First-principles data

Re2ScTaV2 in Imm2, #44, shear strain of +1.12% between the [001] and [010] directions
functional: optB88-vdW
density of states within about 0.2 eV of the Fermi level: 0.482 states/eV per atom
energy relative to the unstrained cell: 0.513 meV/atom
shear stress: 0.916 GPa

Ca2HfSnO6 in Fm-3m, at 4.5 GPa
functional: r2SCAN
mean electron mass: 0.38 electron masses

AuFeH6K2 in P4/mmm, #123
functional: PBEsol
density of states within about 0.2 eV of the Fermi level: 0.527 states/eV per atom
spin polarisation near the Fermi level: -80.86 %
largest spin moment on one atom: 2.167 μB

hexagonal Fe3Sn
functional: PBE
volume: 13.9 Å³ per atom
experiment: volume = 13.98 Å³/atom (diffraction)

WMoS3Se in P3m1, -4.5% biaxial strain in the (0001) plane, other dimensions held
functional: PBE+D3(BJ)
calculated smallest direct gap: 1.462 eV

MnNi6Pt in P4/mmm, #123
functional: PET-OMat-S (machine-learned potential)
volume: 11.7 Å³ per atom

BiSbTe3, two-dimensional crystal, under an in-plane biaxial strain of +1%
functional: PBEsol
calculated band gap: 0.66 eV

O6Sr2TiZr in I4/m, #87
functional: PBEsol
energy relative to the Amm2 structure: -30.40 meV/atom

Bi4Te3Se3, sheet
functional: PBE
ionization potential: 5.63 eV

Fe2Mo2NbSc in Imm2, #44, uniaxial [010] strain of +0.5%
functional: PW91
volume: 15.4 Å³ per atom

Nd2O4Pd in I4/mmm, #139
functional: PBE
largest spin moment on one atom: 2.911 μB

SSeTi2 in Imm2, #44, (100) in-plane biaxial strain of +1.5%, no out-of-plane cell relaxation
functional: PBEsol
remark: doubtful
density of states within about 0.2 eV of the Fermi level: 0.220 states/eV per atom

ClInO, two-dimensional crystal, under an in-plane biaxial strain of -1.2%
functional: PBE
energy relative to the unstrained cell: 2.834 meV/atom
mean in-plane stress, positive in tension: -1.466 N/m

Cu3Co in Cmmm
functional: LDA
net moment: 0.31 μB per atom

AlCl6Cs2Na in Fm-3m, #225, -2% biaxial strain parallel to (001)
functional: PBE0@PBE
calculated smallest direct gap: 6.380 eV

C2NbTi in P4/mmm, #123
functional: PBE
density: 6.370 g/cm³
mean distance to the nearest neighbour: 2.199 Å
lattice constant a: 3.125 Å
lattice constant c: 4.398 Å
mean distance from the Ti site to its 6 nearest neighbours: 2.206 Å

C3Hf2Ti in P-3m1, #164, +0.75% biaxial strain parallel to (0001)
functional: LDA (VWN)
density of states within about 0.2 eV of the Fermi level: 0.153 states/eV per atom

NbS2TaTe2 in P-6m2, #187
functional: PBE+D3(BJ)
energy of formation: -0.74 eV per atom

Br4K2Pt in P4/mmm, #123
functional: PBE
remark: doubtful
hole mass (harmonic mean over directions): 4.161 m_e

HfO2 in P42/nmc, #137
functional: GW (G0W0@PBE)
calculated band gap: 6.33 eV
experiment: HfO2 (monoclinic, P21/c): band gap = 5.7 eV

As3GaPSb3 in Pmm2, #25
functional: LDA
density of states within about 0.2 eV of the Fermi level: 0.227 states/eV per atom
shear modulus (Hill average): 23.25 GPa
Young's modulus (Hill average): 61.00 GPa

Ga2O3 in R3m, #160
functional: r2SCAN+SOC
volume: 10.2 Å³ per atom
experiment: Ga2O3 (C2/m): volume = 10.44 Å³/atom (273 K, diffraction)

MoSe4W, two-dimensional crystal, under an in-plane biaxial strain of +2%
functional: rSCAN
energy relative to the unstrained cell: 10.86 meV/atom
mean in-plane stress, positive in tension: 2.777 N/m

Hg2AsF in R-3m, at 10 GPa
functional: PW91
calculated band gap: 0.00 eV

Cl2ILi in R-3m, #166, at 1.5 GPa
functional: r2SCAN+D3(BJ)
calculated band gap: 1.58 eV

Al4AsP3 in P-4m2, #115, +2.25% biaxial strain parallel to (001)
functional: PET-OMat-S+D3(BJ) (machine-learned potential)
volume: 21.3 Å³ per atom

CaO6SnZr2 in P4/mmm, #123
functional: MACE-MPA-0 (machine-learned potential)
remark: without LO-TO splitting
top optical phonon: 771 cm⁻¹

B2NAs in P-6m2
functional: rev-vdW-DF2
volume: 14.6 Å³ per atom

Li6CSe in P-6m2, on the lattice of Li6CS
functional: r2SCAN
density of states within about 0.2 eV of the Fermi level: 0.092 states/eV per atom

CaAl2ZrO6 in R32
functional: PBEsol
hole mass (harmonic mean over directions): 0.972 m_e

FePd in Pm-3m
functional: EAM (force field)
remark: not the ground state
bulk modulus: 170 GPa

MnAlPb in P4/nmm
functional: LDA
density of states within about 0.2 eV of the Fermi level: 0.684 states/eV per atom
spin polarisation near the Fermi level: -23.23 %
largest spin moment on one atom: 2.022 μB